1. MoNb6Ru (I4/mmm, #139): PET-OMAD-S (machine-learned potential) lowest optical phonon frequency at Γ (imaginary shown as negative) 123.1 cm-1
2. M-yttrium orthotantalate (C2/c, #15): PBEsol mean atomic volume 12.1 Å³/atom; vs expt.: YTaO4 (P2/c): volume 12.22 Å³/atom (diffraction)